Relaxed structures from a DFT study of Rh on Mo's site in MoS2 (R3m)

They can include metastable forms and reference structures, such as a clean host or a free molecule. Learned potentials proposed many of the starting structures, and made any amorphous part.

A periodic cell (Mo15RhS32, net moment 1 μB), relaxed in DD-RSH-CAM:
48
Lattice="6.3508 -3.6667 -6.1949 0 7.3333 -6.1949 6.3508 3.6667 6.1949" pbc="T T T"
S 6.363 3.649 -7.771
S 9.534 3.689 -7.709
S 7.951 6.403 -7.727
S 11.168 6.485 -7.554
Mo 6.344 1.819 -6.238
Mo 1.624 4.602 -6.241
Mo 4.781 4.566 -6.243
Mo 7.91 4.563 -6.196
Mo 11.064 4.615 -6.113
Mo 9.456 7.313 -6.113
S 6.317 -1.914 -4.806
S 1.634 6.423 -4.785
S 4.761 0.914 -4.691
S 7.925 0.879 -4.707
S 6.325 3.634 -4.684
S 9.47 3.614 -4.653
S 3.186 3.66 -4.708
S 4.764 6.399 -4.703
S 7.85 6.388 -4.639
S 10.858 6.293 -4.457
S 1.77 -1.011 -1.712
S 4.84 -0.947 -1.611
S 6.362 1.836 -1.569
S 3.201 1.85 -1.605
S 1.593 4.609 -1.59
S 4.771 4.606 -1.563
S 7.916 4.586 -1.551
S 11.098 4.58 -1.58
S 9.53 7.307 -1.57
S 9.507 1.799 -1.519
S 6.302 7.387 -1.518
Rh 0.409 0.08 -0.277
Mo 3.247 -0.039 -0.107
Mo 1.577 2.757 -0.084
Mo 6.341 -0.004 -0.033
Mo 7.922 2.749 -0.01
Mo 4.769 2.756 -0.048
Mo 11.081 2.772 -0.036
Mo 3.168 5.485 -0.023
Mo 6.342 5.523 -0.013
Mo 9.523 5.489 -0.036
S 3.165 1.812 1.447
S 6.324 1.833 1.509
S 9.52 1.857 1.537
S 4.761 4.576 1.51
S 7.929 4.596 1.516
S 6.363 7.37 1.531
S 6.342 5.562 4.56

A periodic cell (Mo15RhS32, charge -1), relaxed in DD-RSH-CAM with forces of up to 0.12 eV/Å left:
48
Lattice="6.3508 -3.6667 -6.1949 0 7.3333 -6.1949 6.3508 3.6667 6.1949" pbc="T T T"
S 1.826 6.309 -7.894
S 4.875 6.386 -7.785
S 7.947 0.945 -7.75
S 3.202 3.644 -7.735
S 6.381 3.65 -7.742
S 9.546 3.707 -7.677
S 7.974 6.421 -7.696
S 11.212 6.539 -7.481
Mo 3.19 1.831 -6.2
Mo 6.349 1.821 -6.207
Mo 9.521 1.832 -6.186
Mo 1.647 4.613 -6.214
Mo 4.804 4.573 -6.215
Mo 7.922 4.577 -6.167
Mo 11.067 4.649 -6.083
Mo 9.454 7.378 -6.085
S 6.303 -1.943 -4.798
S 7.926 0.886 -4.673
S 6.342 3.64 -4.655
S 3.208 3.667 -4.681
S 1.707 6.414 -4.735
S 4.801 6.402 -4.671
S 4.769 0.914 -4.65
S 9.479 3.634 -4.623
S 7.869 6.41 -4.613
S 10.884 6.346 -4.453
S 3.2 1.859 -1.568
S 12.685 1.878 -1.585
S 11.106 4.582 -1.561
S 9.48 1.828 -1.502
S 6.357 1.851 -1.541
S 4.772 4.625 -1.531
S 7.917 4.612 -1.521
S 6.311 7.416 -1.486
Rh 0.527 0.092 -0.226
Mo 3.289 -0.046 -0.079
Mo 6.356 0.005 -0.007
Mo 1.569 2.767 -0.046
Mo 4.771 2.772 -0.018
Mo 7.911 2.775 0.018
Mo 11.031 2.783 -0.008
Mo 6.343 5.546 0.018
S 3.172 1.816 1.472
S 6.322 1.846 1.537
S 4.764 4.593 1.54
S 7.931 4.621 1.546
S 9.496 1.89 1.569
S 6.375 7.4 1.555

A periodic cell (Mo15RhS32, charge -2, net moment 1 μB), relaxed in DD-RSH-CAM:
48
Lattice="6.3508 -3.6667 -6.1949 0 7.3333 -6.1949 6.3508 3.6667 6.1949" pbc="T T T"
S 6.331 -1.635 -7.853
S 7.942 1.001 -7.773
S 4.817 6.391 -7.767
S 6.36 3.678 -7.738
S 9.532 3.693 -7.692
S 7.975 6.409 -7.685
S 11.272 6.493 -7.455
Mo 7.92 -0.823 -6.264
Mo 3.222 7.275 -6.262
Mo 3.18 1.835 -6.204
Mo 6.341 1.848 -6.212
Mo 9.504 1.839 -6.188
Mo 4.766 4.574 -6.211
Mo 7.921 4.574 -6.164
Mo 6.342 7.319 -6.193
Mo 11.079 4.536 -6.089
Mo 9.503 7.301 -6.082
S 6.331 -1.797 -4.774
S 1.541 6.39 -4.802
S 4.761 0.942 -4.658
S 7.918 0.927 -4.671
S 3.193 3.651 -4.654
S 6.323 3.657 -4.657
S 4.744 6.401 -4.672
S 9.47 3.617 -4.608
S 7.878 6.395 -4.614
S 10.938 6.3 -4.466
S 3.178 1.842 -1.567
S 11.095 4.619 -1.566
S 9.541 7.3 -1.569
S 8.047 9.982 -1.634
S 6.356 1.822 -1.531
S 9.521 1.78 -1.489
S 4.751 4.586 -1.527
S 7.921 4.567 -1.518
S 6.297 7.329 -1.498
Rh 0.492 0.326 -0.238
Mo 4.753 2.74 -0.016
Mo 7.929 2.732 0.018
Mo 11.075 2.826 -0.024
Mo 6.332 5.482 0.018
Mo 7.971 8.142 -0.024
S 3.134 1.813 1.469
S 6.321 1.823 1.535
S 4.739 4.557 1.538
S 7.938 4.574 1.54
S 9.541 1.849 1.556
S 6.372 7.313 1.554

A periodic cell (Mo15RhS32, charge +3), relaxed in DD-RSH-CAM:
48
Lattice="6.3508 -3.6667 -6.1949 0 7.3333 -6.1949 6.3508 3.6667 6.1949" pbc="T T T"
Rh 6.355 3.666 -12.374
S 6.352 -1.834 -7.684
S 4.76 0.927 -7.711
S 7.943 0.926 -7.712
S 3.18 3.664 -7.71
S 6.35 3.665 -7.711
S 9.521 3.663 -7.713
S 1.593 6.423 -7.688
S 4.779 6.409 -7.726
S 7.922 6.409 -7.727
S 11.112 6.424 -7.689
Mo 4.762 -0.898 -6.178
Mo 7.945 -0.898 -6.178
Mo 3.167 1.829 -6.175
Mo 6.352 1.835 -6.173
Mo 1.604 4.583 -6.176
Mo 4.768 4.583 -6.174
Mo 7.936 4.583 -6.176
Mo 11.1 4.582 -6.179
Mo 3.207 7.32 -6.179
Mo 9.497 7.319 -6.182
S 6.354 -1.838 -4.672
S 1.592 6.427 -4.668
S 11.109 6.424 -4.669
S 4.759 0.922 -4.637
S 7.946 0.922 -4.638
S 3.179 3.664 -4.638
S 6.352 3.666 -4.634
S 9.525 3.664 -4.64
S 4.78 6.413 -4.629
S 7.925 6.412 -4.63
S 3.178 1.833 -1.523
S 6.352 1.839 -1.53
S 9.526 1.834 -1.523
S 4.767 4.582 -1.525
S 7.936 4.582 -1.524
S 6.352 7.336 -1.521
Mo 6.352 0.01 0.015
Mo 4.768 2.747 0.013
Mo 7.938 2.746 0.013
Mo 3.187 5.496 0.018
Mo 6.353 5.501 0.013
S 3.183 1.835 1.555
S 6.352 1.839 1.556
S 9.522 1.833 1.554
S 4.772 4.58 1.553
S 7.932 4.579 1.554
S 6.35 7.331 1.554

A periodic cell (Mo15RhS32, charge -1), relaxed in DD-RSH-CAM:
48
Lattice="6.3508 -3.6667 -6.1949 0 7.3333 -6.1949 6.3508 3.6667 6.1949" pbc="T T T"
S 6.352 -1.671 -7.835
S 4.759 0.951 -7.752
S 7.959 0.989 -7.762
S 3.201 3.646 -7.752
S 1.729 6.335 -7.845
S 6.374 3.678 -7.736
S 9.542 3.698 -7.683
S 7.975 6.413 -7.688
S 11.227 6.486 -7.497
Mo 4.747 -0.851 -6.214
Mo 3.187 1.84 -6.202
Mo 6.356 1.848 -6.208
Mo 9.527 1.836 -6.185
Mo 1.637 4.539 -6.217
Mo 4.781 4.582 -6.21
Mo 7.929 4.579 -6.16
Mo 6.352 7.33 -6.192
Mo 11.077 4.568 -6.078
Mo 9.49 7.314 -6.082
S 6.34 -1.835 -4.778
S 1.58 6.411 -4.78
S 4.774 0.941 -4.661
S 7.934 0.914 -4.672
S 3.203 3.666 -4.664
S 6.334 3.658 -4.653
S 4.755 6.413 -4.671
S 9.479 3.621 -4.606
S 7.879 6.401 -4.607
S 10.919 6.302 -4.444
S 4.831 -0.932 -1.573
S 3.204 1.857 -1.573
S 6.374 1.834 -1.532
S 9.532 1.793 -1.489
S 4.775 4.603 -1.528
S 7.934 4.582 -1.518
S 6.312 7.362 -1.487
Rh 0.433 0.239 -0.254
Mo 3.236 -0.03 -0.07
Mo 1.591 2.815 -0.065
Mo 7.944 2.747 0.019
Mo 4.774 2.755 -0.015
Mo 6.352 5.504 0.02
S 3.16 1.824 1.474
S 6.339 1.834 1.537
S 4.764 4.571 1.543
S 7.951 4.59 1.545
S 9.552 1.859 1.56
S 6.386 7.345 1.558

A periodic cell (Mo15RhS32, charge +1), relaxed in DD-RSH-CAM with forces of up to 0.21 eV/Å left:
48
Lattice="6.3508 -3.6667 -6.1949 0 7.3333 -6.1949 6.3508 3.6667 6.1949" pbc="T T T"
S 6.353 -1.768 -7.74
S 4.761 0.933 -7.733
S 7.946 0.932 -7.733
S 3.187 3.662 -7.744
S 6.354 3.667 -7.73
S 9.521 3.664 -7.744
S 1.55 6.439 -7.676
S 4.778 6.404 -7.748
S 7.93 6.405 -7.748
S 11.158 6.441 -7.675
Rh 6.357 -3.544 -6.2
Mo 4.753 -0.885 -6.197
Mo 6.355 1.837 -6.196
Mo 4.766 4.582 -6.197
Mo 7.943 4.582 -6.197
Mo 3.223 7.315 -6.197
Mo 6.355 7.324 -6.198
Mo 9.486 7.317 -6.197
S 6.354 -1.769 -4.655
S 4.761 0.93 -4.659
S 7.948 0.93 -4.66
S 3.186 3.664 -4.65
S 6.355 3.667 -4.66
S 9.524 3.665 -4.651
S 1.548 6.44 -4.722
S 11.162 6.441 -4.722
S 4.779 6.404 -4.646
S 7.93 6.404 -4.646
S 3.178 1.831 -1.534
S 6.353 1.829 -1.54
S 9.528 1.832 -1.533
S 4.766 4.573 -1.54
S 7.942 4.574 -1.54
S 6.354 7.311 -1.54
Mo 4.77 2.743 -0.003
Mo 7.939 2.743 -0.003
Mo 1.603 2.78 -0.003
Mo 3.185 5.502 -0.003
Mo 6.355 5.483 -0.003
Mo 9.525 5.502 -0.002
Mo 4.756 8.199 -0.005
Mo 7.954 8.198 -0.004
S 3.18 1.831 1.531
S 6.354 1.827 1.533
S 9.528 1.831 1.532
S 4.766 4.573 1.535
S 7.942 4.573 1.535
S 6.354 7.311 1.533

A periodic cell (Mo15RhS32, charge -3, net moment 2 μB), relaxed in DD-RSH-CAM with forces of up to 0.17 eV/Å left:
48
Lattice="6.3508 -3.6667 -6.1949 0 7.3333 -6.1949 6.3508 3.6667 6.1949" pbc="T T T"
S 1.76 6.31 -7.852
S 7.932 0.963 -7.766
S 3.235 3.619 -7.783
S 4.845 6.381 -7.774
S 6.363 3.653 -7.745
S 9.485 3.67 -7.717
S 7.964 6.401 -7.695
S 11.251 6.496 -7.439
Mo 7.909 -0.855 -6.255
Mo 3.271 7.282 -6.263
Mo 3.19 1.835 -6.204
Mo 6.339 1.829 -6.209
Mo 9.491 1.824 -6.186
Mo 1.724 4.514 -6.23
Mo 4.79 4.56 -6.212
Mo 7.903 4.559 -6.167
Mo 6.346 7.312 -6.195
Mo 10.96 4.561 -6.098
Mo 9.453 7.333 -6.087
S 6.299 -1.861 -4.79
S 1.611 6.383 -4.786
S 7.909 0.895 -4.666
S 6.327 3.637 -4.651
S 4.774 6.392 -4.668
S 4.759 0.93 -4.647
S 3.228 3.643 -4.642
S 9.426 3.598 -4.592
S 7.868 6.388 -4.609
S 10.914 6.318 -4.473
S 3.186 1.847 -1.558
S 12.662 1.974 -1.632
S 11.097 4.607 -1.574
S 6.352 1.829 -1.528
S 9.491 1.795 -1.494
S 4.759 4.61 -1.524
S 7.915 4.595 -1.517
S 6.297 7.403 -1.468
Rh 0.552 0.268 -0.228
Mo 4.757 2.759 -0.014
Mo 7.915 2.757 0.018
Mo 11.033 2.832 -0.022
Mo 6.335 5.52 0.018
S 3.15 1.816 1.471
S 6.321 1.828 1.532
S 4.749 4.581 1.537
S 7.931 4.605 1.539
S 6.371 7.399 1.52
S 9.512 1.866 1.556

A periodic cell (Mo15RhS32, charge -3), relaxed in DD-RSH-CAM:
48
Lattice="6.3508 -3.6667 -6.1949 0 7.3333 -6.1949 6.3508 3.6667 6.1949" pbc="T T T"
S 6.312 -1.659 -7.829
S 7.941 0.988 -7.769
S 1.726 6.294 -7.839
S 4.827 6.386 -7.773
S 6.368 3.671 -7.736
S 9.528 3.693 -7.684
S 7.972 6.408 -7.689
S 11.281 6.516 -7.438
Mo 7.909 -0.832 -6.259
Mo 3.239 7.267 -6.264
Mo 3.204 1.848 -6.208
Mo 6.342 1.839 -6.211
Mo 9.497 1.836 -6.184
Mo 4.772 4.57 -6.213
Mo 7.919 4.573 -6.162
Mo 6.339 7.309 -6.192
Mo 11.069 4.543 -6.081
Mo 9.466 7.329 -6.082
S 6.297 -1.837 -4.802
S 1.567 6.369 -4.805
S 7.913 0.914 -4.666
S 3.209 3.65 -4.653
S 6.327 3.651 -4.659
S 4.751 6.395 -4.667
S 4.764 0.944 -4.649
S 9.464 3.619 -4.606
S 7.873 6.395 -4.608
S 10.94 6.322 -4.471
S 3.171 1.842 -1.563
S 11.101 4.625 -1.579
S 9.568 7.295 -1.582
S 6.348 1.822 -1.527
S 9.495 1.788 -1.495
S 4.75 4.589 -1.521
S 7.924 4.581 -1.512
S 6.29 7.344 -1.492
Rh 0.536 0.304 -0.239
Mo 4.747 2.741 -0.014
Mo 7.919 2.742 0.017
Mo 11.032 2.851 -0.029
Mo 6.33 5.495 0.018
Mo 8.001 8.13 -0.034
S 3.129 1.809 1.47
S 6.316 1.823 1.533
S 4.741 4.56 1.539
S 7.943 4.589 1.531
S 6.381 7.329 1.548
S 9.521 1.866 1.555

A periodic cell (Mo15RhS32, net moment 3 μB), relaxed in DD-RSH-CAM with forces of up to 0.22 eV/Å left:
48
Lattice="6.3508 -3.6667 -6.1949 0 7.3333 -6.1949 6.3508 3.6667 6.1949" pbc="T T T"
S 6.359 3.663 -7.763
S 7.942 6.405 -7.758
S 11.166 6.444 -7.672
Mo 6.347 1.834 -6.229
Mo 4.77 4.57 -6.231
Mo 7.936 4.577 -6.217
Mo 3.204 7.292 -6.247
Mo 9.485 7.325 -6.195
S 6.327 -1.801 -4.723
S 4.759 0.932 -4.685
S 7.934 0.919 -4.691
S 3.193 3.647 -4.685
S 9.506 3.647 -4.669
S 6.348 3.658 -4.688
S 1.612 6.372 -4.723
S 4.764 6.398 -4.688
S 7.914 6.401 -4.669
S 11.083 6.395 -4.662
S 4.786 -0.937 -1.583
S 3.166 1.825 -1.572
S 6.343 1.822 -1.565
S 12.683 1.9 -1.581
S 1.59 4.606 -1.575
S 4.756 4.574 -1.563
S 7.926 4.572 -1.561
S 11.106 4.601 -1.579
S 3.174 7.334 -1.56
S 6.336 7.323 -1.55
S 9.543 7.308 -1.58
S 7.995 10.023 -1.59
S 9.514 1.822 -1.549
Rh 0.272 0.137 -0.112
Mo 6.344 -0.014 -0.031
Mo 4.753 2.736 -0.035
Mo 7.923 2.74 -0.025
Mo 1.573 2.78 -0.048
Mo 11.078 2.797 -0.035
Mo 3.171 5.496 -0.027
Mo 6.341 5.484 -0.024
Mo 9.524 5.493 -0.034
Mo 4.743 8.216 0
Mo 7.968 8.186 -0.037
S 3.156 1.814 1.483
S 6.332 1.821 1.505
S 9.519 1.84 1.511
S 4.753 4.563 1.508
S 7.933 4.574 1.508
S 6.357 7.318 1.51

A periodic cell (Mo15RhS32, atomic moments summing to 0.9 μB), relaxed in r2SCAN+rVV10:
48
Lattice="6.3508 -3.6667 -6.1949 0 7.3333 -6.1949 6.3508 3.6667 6.1949" pbc="T T T"
S 6.357 3.685 -7.789
S 3.174 3.69 -7.74
S 4.74 6.411 -7.738
S 1.511 6.439 -7.589
Mo 7.908 -0.892 -6.243
Mo 6.36 1.854 -6.244
Mo 4.793 4.574 -6.194
Mo 7.951 4.588 -6.236
Mo 1.631 4.55 -6.112
Mo 3.183 7.276 -6.118
S 6.326 -1.808 -4.766
S 11.204 6.434 -4.778
S 4.775 0.925 -4.691
S 7.939 0.926 -4.687
S 6.389 3.661 -4.663
S 9.531 3.669 -4.672
S 7.982 6.422 -4.682
S 3.238 3.612 -4.622
S 4.833 6.398 -4.63
S 1.81 6.267 -4.44
S 7.915 -0.922 -1.613
S 6.325 1.83 -1.585
S 9.505 1.852 -1.626
S 1.608 4.601 -1.594
S 4.77 4.565 -1.571
S 7.931 4.591 -1.582
S 11.101 4.665 -1.624
S 3.191 7.326 -1.594
S 3.151 1.77 -1.541
S 6.397 7.337 -1.539
Rh 12.432 0.284 -0.271
Mo 9.523 -0.018 -0.09
Mo 11.114 2.823 -0.102
Mo 6.367 -0.002 -0.03
Mo 4.745 2.729 -0.014
Mo 7.933 2.746 -0.048
Mo 3.187 5.504 -0.034
Mo 6.357 5.486 -0.01
Mo 9.532 5.501 -0.025
Mo 4.768 8.211 -0.033
S 3.135 1.825 1.548
S 6.359 1.829 1.524
S 9.55 1.831 1.469
S 4.755 4.567 1.535
S 7.947 4.559 1.531
S 6.34 7.318 1.557
S 4.717 2.71 4.533
S 6.341 5.686 4.473
